DFT results

orthorhombic Ge2 Si2 Ti3 Zr1 (space group Pmm2) (under 16 GPa pressure) was studied in PBE, where its lattice parameter along the a axis equals 3.665 angstrom, its lattice constant b equals 7.528 angstrom, its cell parameter along the c axis equals 4.220 angstrom, its calculated density equals 6.223 g cm⁻³, its average distance from each atom to its closest neighbor equals 2.604 angstrom and its shortest Zr–neighbor distance in the first coordination shell equals 2.682 angstrom.

Within rVV10, CuH4NiO4 (space group P-1) is found to have a G<sub>H</sub> of 28.21 GPa, a Young's modulus (Voigt–Reuss–Hill average) of 72.53 GPa, a highest spin magnetic moment among all atomic sites of 1.607 μB and a ν<sub>VRH</sub> of 0.286.

MnCuTe2 (space group P4/mmm) was studied in r²SCAN (remark: doubtful: it includes the strain energy of another functional's geometry), where its formation energy per atom equals -0.19 eV per atom.

Within PET-OMat-S (machine-learned potential), rhombohedral C2 Hf1 Si1 (space group R3m) (remark: doubtful: the cell is unstable against strain in DFT) is found to have a single-crystal elastic constant C44 of 20.65 GPa and a ν<sub>VRH</sub> of 0.349.

tetragonal ordered Sn<sub>0.1</sub>Si<sub>0.4</sub>Ge<sub>0.5</sub> (space group I-4) was studied in GFN1-xTB (tight binding), where its bulk modulus equals 76 GPa.

Within PBE+D3(BJ), trigonal Se (space group P3221) (+3.6% biaxial strain in the (11-20) plane) is found to have a lattice parameter along the a axis of 4.138 angstrom, a cell parameter along the c axis of 5.321 angstrom, a calculated density of 5.165 g cm⁻³, an average distance from each atom to its closest neighbor of 2.448 angstrom, a shortest Se–neighbor distance in the first coordination shell of 2.441 angstrom and a distance from Se to its farthest first-shell neighbor of 2.462 angstrom. Experimentally, unstrained Se (gray hexagonal, P3121) has a = 4.366, c = 4.954 Å. Experimentally, unstrained Se (hexagonal, P3121) has a density of 4.8 g/cm³ (300 K).

Within r²SCAN, cubic double perovskite Sr2CdWO6 (space group Fm-3m) is found to have a formation energy per atom of -2.57 eV per atom.

Within PBEsol, cubic PbTiO<sub>3</sub> (space group Pm-3m) (under 10 GPa pressure) is found to have a volume of 11.5 Å^3/atom. Measurements on PbTiO3 (P4mm) at ambient pressure find a volume of 12.68 Å³/atom (298 K, diffraction).

In2GaAlO6 (space group P-6m2) was studied in PBE+D3(BJ)-ATM, where its single-crystal elastic constant C13 equals 127.7 GPa, its single-crystal elastic constant C33 equals 285.9 GPa, its single-crystal elastic constant C44 equals 99.59 GPa, its ν<sub>VRH</sub> equals 0.306, its longitudinal wave speed c<sub>L</sub> in a polycrystal equals 6.881 km s⁻¹ and its transverse elastic wave velocity in the polycrystal equals 3.635 km s⁻¹.

Within SCAN, hexagonal ordered W<sub>0.5</sub>Mo<sub>0.5</sub>N (space group P-6m2) (ordered P-6m2 structure with 6% unlike-atom pairs) (remark: doubtful: it includes the strain energy of another functional's geometry) is found to have a formation energy per atom of -0.33 eV per atom.

rhombohedral Ag1 Br4 Li3 (space group R-3m) was studied in PBEsol, where its calculated density equals 4.486 g cm⁻³, its average distance from each atom to its closest neighbor equals 2.735 angstrom, its lattice parameter along the a axis equals 3.882 angstrom, its cell parameter along the c axis equals 38.14 angstrom and its d<sub>avg</sub> (Br site to first-shell neighbours) equals 2.723 angstrom.

rhombohedral In1 Na1 S2 (space group R-3m) (+1% isotropic strain within the (0001) plane) was studied in PET-MAD-S 1.6 (machine-learned potential), where its total energy per atom referenced to zero strain equals 1.682 meV atom⁻¹ and its avg. in-plane stress (+ = tension) equals 1.266 GPa.

Within r²SCAN, Y3Sc2Al3N8 (space group Cm) is found to have a mean distance between the aluminum site and the 6 closest atoms of 2.281 angstrom.

Within PW91, orthorhombic Ge2 Nb1 Zr1 (space group Immm) is found to have a calculated energy gap of 0.00 eV.

Within PBEsol, rock-salt CsCl (space group Fm-3m) (-2% biaxial strain in the (001) plane) (remark: without LO-TO splitting) is found to have a highest-frequency Γ mode without LO–TO splitting of 116 cm-1. Experiment gives CsCl (Pm-3m) a highest zone-centre phonon of 101 cm⁻¹ (film, far-infrared transmission).

Within r2SCAN+D3(BJ), orthorhombic Mo2 Nb1 S8 W1 (space group Imm2) is found to have a lattice parameter along the a axis of 3.212 angstrom, a lattice constant b of 24.44 angstrom, a cell parameter along the c axis of 5.571 angstrom, a calculated density of 5.508 g cm⁻³, an average distance from each atom to its closest neighbor of 2.409 angstrom and a shortest S–neighbor distance in the first coordination shell of 2.399 angstrom.

Within HSE06@PBE, tetragonal ordered Ge<sub>2.5</sub>Si<sub>0.5</sub>N<sub>4</sub> (space group I-4) (-1.5% isotropic strain within the (100) plane) is found to have a calculated direct gap E<sub>g</sub>,dir of 3.875 eV.

monoclinic C5 Ge1 Si6 (space group Cm) (-1.2% isotropic strain within the (001) plane) was studied in PBE, where its lattice parameter along the a axis equals 14.06 angstrom, its lattice constant b equals 3.134 angstrom, its cell parameter along the c axis equals 6.572 angstrom, its calculated density equals 3.548 g cm⁻³, its average distance from each atom to its closest neighbor equals 1.932 angstrom and its shortest Ge–neighbor distance in the first coordination shell equals 2.238 angstrom.

V4Fe3AgO12 (space group R-3) was studied in r²SCAN, where its net magnetization equals 0.76 μB per atom.

Within MACE-MPA-0 (machine-learned potential), tetragonal La1 Si1 Ti1 (space group I4<sub>1</sub>md) (remark: without LO-TO splitting) is found to have a highest-frequency Γ mode without LO–TO splitting of 298 cm-1.

Within MACE-MPA-0 (machine-learned potential), AlB2-type ThAl<sub>2</sub> (remark: without LO-TO splitting) is found to have a highest-frequency Γ mode without LO–TO splitting of 382 cm-1.

trigonal Mo1 S3 Se1 W1 (space group P3m1) (+2% isotropic strain within the (0001) plane) was studied in rev-vdW-DF2, where its volume equals 19.1 Å^3/atom.

trigonal Co1 Mg1 O2 (space group P3m1) was studied in rigid-ion Morse (force field) (remark: not the ground state), where its volume equals 12.0 Å^3/atom.

triclinic Hf2 O8 Si1 Sn1 (space group P-1) (-0.5% isotropic strain within the (010) plane) was studied in PBE (remark: doubtful: it includes the strain energy of another functional's geometry), where its total energy per atom referenced to zero strain equals 3.941 meV atom⁻¹.

Ni2MnGa (space group Fm-3m) (+0.5% biaxial strain in the (001) plane) was studied in PBE, where its volume equals 12.3 Å^3/atom.

Within PBE, monoclinic Ge3 Sc2 Se3 Te3 (space group C2/m) (ε_[001] = +0.8%, uniaxial) is found to have a lattice parameter along the a axis of 12.74 angstrom, a lattice constant b of 5.782 angstrom, a cell parameter along the c axis of 8.208 angstrom, a calculated density of 5.315 g cm⁻³, an average distance from each atom to its closest neighbor of 2.790 angstrom and a shortest Sc–neighbor distance in the first coordination shell of 2.724 angstrom.

SrScB4C4 (space group P4/m) (-3% uniaxial strain along [110], other dimensions held) was studied in PBE, where its density of states within about 0.2 eV of the Fermi energy equals 0.111 states/eV per atom.

MgTlH3 (space group Pm-3m) (+3% biaxial strain in the (110) plane) was studied in PET-OMAD-S (machine-learned potential), where its volume equals 13.0 Å^3/atom.

Within SevenNet-l3i5 (machine-learned potential), MnFe2Pt4Ni5 (space group Pmm2) (-2% biaxial strain in the (100) plane) is found to have a total energy per atom referenced to zero strain of 6.806 meV atom⁻¹ and an avg. in-plane stress (+ = tension) of -4.581 GPa.

Within PBE+U, monoclinic Co2 Cs2 K2 O5 (space group P2<sub>1</sub>/c) is found to have a volume of 21.2 Å^3/atom.

rhombohedral C2 Si1 W1 (space group R3m) was studied in r2SCAN+rVV10 (remark: doubtful: it includes the strain energy of another functional's geometry), where its formation energy per atom equals 0.27 eV per atom.

cubic Ca3 O4 V1 (space group Pm-3m) was studied in HSE06, where its calculated energy gap equals 4.07 eV.